Calculated properties

Q: What does PBE+D3(BJ) give for Sb substituting for Te in In2Ga2Se3Te [P3m1] (1 in 4)?
A: The lattice constant a is 3.976 Å, the lattice constant c is 16.51 Å, the mean distance from the doped site to its 3 nearest neighbours is 2.634 Å and the change in volume per atom is -0.901 %.

Q: What does DFT (LDA) give for arsenic incorporated on the tin sublattice (next to 4 Au and 2 Cu) in Au2CuSn3 [Cmc2_1, #36] (16.7% As)?
A: The density of states within about 0.4 eV of the Fermi level is 0.361 states/eV per atom.

Task: estimate the DFT-PBE result for a SrPdCdGa2(100) slab [P4/nmm, #129] (8.8 Å film).
Answer: work function 3.49 eV

Task: estimate the DFT (r2SCAN) result for a Si2CGe(11-20) slab [R3m, #160] (6.9 Å film) (remark: doubtful: it includes the strain energy of another functional's geometry).
Answer: surface energy 0.73 J/m2

Q: What does r2SCAN+D3(BJ) give for bismuth incorporated on the niobium sublattice (next to 2 S and 4 Se) in NbSSe [Pm, #6] (12.5% Bi)?
A: The density of states within about 0.4 eV of the Fermi level is 0.423 states/eV per atom.

Q: What does PBE+D3(BJ) give for a neutral copper vacancy in NaCuO [I4/mmm, #139] (36-atom cell)?
A: The net spin moment of the cell is 0.984 μB and the largest spin moment on one atom is 0.159 μB.

Task: estimate the DFT-PBE result for a nanosheet of AsSbCl3I3 (remark: doubtful).
Answer: electron affinity 4.14 eV

Task: estimate the revPBE result for a (001)-cut slab of Co2GaAs (about 9 Å thick (on the ordered crystal's own axes), with Pt for the outermost Co) (remark: doubtful).
Answer: work function 4.79 eV

Task: estimate the SevenNet-0 (machine-learned potential) result for an In4GaPAs4(010) slab [Imm2, #44] (4.2 Å film).
Answer: surface energy 0.38 J/m2

Task: estimate the DFT (LDA) result for zinc incorporated on the copper sublattice in Sr2CuO4 [I4/mmm, #139] (1 in 5) (remark: doubtful).
Answer: density of states within about 0.4 eV of the Fermi level 0.417 states/eV per atom

Q: What does rSCAN give for an ordered RuGe0.5Si0.5(001) slab [P2_1, #4] (4.8 Å film) (remark: doubtful: it includes the strain energy of another functional's geometry)?
A: The surface energy is 2.16 J/m2.

Task: estimate the PBEsol+D3 result for ZnAg3 [P6_3/mmc, #194].
Answer: density of states within about 0.4 eV of the Fermi level 0.278 states/eV per atom

Q: What does vdW-DF-cx give for an ordered PbSe0.2Te0.8(100) slab [C2/m, #12] (19.8 Å film)?
A: The ionization energy is 4.76 eV.

Task: estimate the MACE-MPA-0 (machine-learned potential) result for a neutral Co vacancy in B2 CoFe [Pm-3m] (32-atom cell, Fe-rich).
Answer: formation energy 1.74 eV

Q: What does HSE06@PBE give for neutral interstitial niobium in LaNbO4 (lanthanum niobate) [I4_1/a, #88] (24-atom cell)?
A: The computed widest gap near the Fermi level is 3.309 eV, the computed gap between filled and empty levels is 1.155 eV, the net spin moment of the cell is 1 μB and the largest spin moment on one atom is 0.370 μB.
In experiments on LaNbO4 (C2/c), the optical gap is 4.35 eV (from a fit that allows for excitons, at an unstated temperature, by diffuse reflectance, on a powder).

Task: estimate the DFT (LDA) result for AlBP2 [P-4m2] (remark: doubtful).
Answer: mean electronic relative permittivity 10.19 and long-wavelength refractive index (mean over directions) 3.192

Q: What does PET-MAD-S 1.6 (machine-learned potential) give for a Ta3Ti(010) slab [Cmmm, #65] (7.0 Å film)?
A: The surface energy is 2.46 J/m2.

Task: estimate the HSE06@PBE result for a β-silicon nitride(0001) slab [P6_3/m, #176] (7.3 Å film).
Answer: ionization energy 6.69 eV

Task: estimate the DFT (LDA) result for YScInN3 [P2/m] (remark: doubtful: it includes the strain energy of another functional's geometry).
Answer: formation energy -1.41 eV/atom

Q: What does DFT-PBEsol give for a (110) slab of CrTaO4 (chromium tantalate) [I4_1md, #109] (7.0 Å film)?
A: The computed band gap is 0.73 eV.
In the lab, bulk CrTaO4 (alloy, P42/mnm) shows a band gap of 2.82 eV (UV-vis diffuse reflectance).

Task: estimate the hybrid DFT (HSE06) result for a Ga3P2Sb(11-20) slab [P3m1, #156] (6.0 Å film).
Answer: computed smallest direct gap 0.841 eV
As measured, Ga3P2Sb (alloy, F-43m) has a band gap of 1.65 eV (film).

Q: What does DFT (r2SCAN) give for an YNi2Si2(100) slab [I4/mmm, #139] (3.9 Å film)?
A: The density of states within about 0.2 eV of the Fermi level is 0.690 states/eV per atom.

Task: estimate the MACE-MPA-0+D3(BJ) (machine-learned potential) result for a nanosheet of InAlS3 [Cm, #8] (3 layers).
Answer: cleavage energy 0.32 J/m2

Q: What does GLLB-SC give for a sheet of HfZrSe4 [C2/m] (1 layer) (remark: doubtful)?
A: The mean electron effective mass is 0.34 m_e.